First-principles data

Task: estimate the PBEsol result for tetragonal Bi2 O6 Ru1 V1 (space group P4/mmm, tetragonal) (under 8 GPa).
Answer: mean atomic volume 11.4 Å^3/atom

Task: estimate the PBEsol result for orthorhombic Nb3 Zr1 (space group Cmmm, orthorhombic) (biaxial ε$_{∥}$ = +2.4%, (001) plane).
Answer: mean atomic volume 18.7 Å^3/atom

Task: estimate the PBEsol result for tetragonal Bi2 Ca1 Pb1 (space group P4/mmm, tetragonal).
Answer: mean atomic volume 29.5 Å^3/atom

Task: estimate the PBEsol result for tetragonal C3 Ge1 Pb4 (space group P-4m2, tetragonal).
Answer: mean atomic volume 21.5 Å^3/atom

Task: estimate the PBE result for orthorhombic C1 N1 Ti2 (space group Pmm2, orthorhombic).
Answer: mean atomic volume 10.4 Å^3/atom

Task: estimate the CHGNet 0.3.0 (machine-learned potential) result for rhombohedral ordered In$_{0.5}$Al$_{0.5}$Sb (space group R3m, rhombohedral) (-3% axial strain in the [0001] direction).
Answer: mean atomic volume 33.1 Å^3/atom

Task: estimate the r2SCAN result for beta-brass (CuZn).
Answer: mean atomic volume 12.5 Å^3/atom
When it is measured, the volume is 12.77 Å³/atom (diffraction).

Q: What does PBE+D3(BJ) give for GaB3N2P2 (space group Cm) (+2% biaxial strain in the (001) plane)?
A: The mean atomic volume is 11.3 Å^3/atom.

Q: What does PBEsol give for tetragonal Fe4 Pt1 (space group I4/mmm, tetragonal)?
A: The mean atomic volume is 12.1 Å^3/atom.

Task: estimate the LDA result for tetragonal C1 Fe4 Sn1 Ti2 (space group P4/mmm, tetragonal).
Answer: mean atomic volume 11.1 Å^3/atom

Task: estimate the PBEsol result for monoclinic ordered Si$_{0.375}$Ge$_{0.625}$ (space group Pm, monoclinic).
Answer: mean atomic volume 21.8 Å^3/atom

Task: estimate the MACE-MPA-0 (machine-learned potential) result for tetragonal Hf1 O8 Si2 Zr1 (space group I-4m2, tetragonal).
Answer: mean atomic volume 11.2 Å^3/atom

Q: What does PBEsol give for cubic Cs2 F6 Mn1 (space group Fm-3m, cubic)?
A: The mean atomic volume is 19.4 Å^3/atom.

Q: What does PBEsol give for rhombohedral In1 Te3 (space group R3m, rhombohedral)?
A: The mean atomic volume is 29.3 Å^3/atom.

Task: estimate the PBEsol result for hexagonal C2 W1 Zr1 (space group P-6m2, hexagonal).
Answer: mean atomic volume 11.6 Å^3/atom

Q: What does r2SCAN give for orthorhombic N8 Si6 Sr1 (space group Imm2, orthorhombic)?
A: The mean atomic volume is 11.7 Å^3/atom.
When it is measured, the volume is 11.64 Å³/atom (diffraction).

Task: estimate the PBE result for rhombohedral Al$_{4}$C$_{3}$ (biaxial ε$_{∥}$ = +3%, (0001) plane).
Answer: mean atomic volume 12.3 Å^3/atom
When unstrained Al4C3 (R-3m) is measured, the volume is 11.42 Å³/atom (diffraction).

Task: estimate the vdW-DF-cx result for trigonal Ga1 Ge2 Sc1 Te5 (space group P3m1, trigonal).
Answer: mean atomic volume 28.0 Å^3/atom

Q: What does SevenNet-l3i5 (machine-learned potential) give for SnSi7C8 (space group P3m1) (+1.5% uniaxial strain along [11-20])?
A: The mean atomic volume is 11.3 Å^3/atom.

Task: estimate the PBEsol result for elpasolite Cs$_{2}$NaYBr$_{6}$.
Answer: mean atomic volume 35.4 Å^3/atom
Experimentally, it has a volume of 36.12 Å³/atom (diffraction).

Task: estimate the MACE-MPA-0+D3(BJ) (machine-learned potential) result for tetragonal Ba2 O6 Sn1 Zr1 (space group P4/mmm, tetragonal).
Answer: mean atomic volume 14.8 Å^3/atom

Task: estimate the r2SCAN result for cubic Ge1 Se4 Sr3 (space group Pm-3m, cubic).
Answer: mean atomic volume 29.1 Å^3/atom

Q: What does SevenNet-l3i5 (machine-learned potential) give for rhombohedral Si11 Sn1 (space group R3, rhombohedral)?
A: The mean atomic volume is 21.5 Å^3/atom.

Q: What does LDA give for orthorhombic Hf1 O4 W1 (space group Cmmm, orthorhombic)?
A: The mean atomic volume is 11.6 Å^3/atom.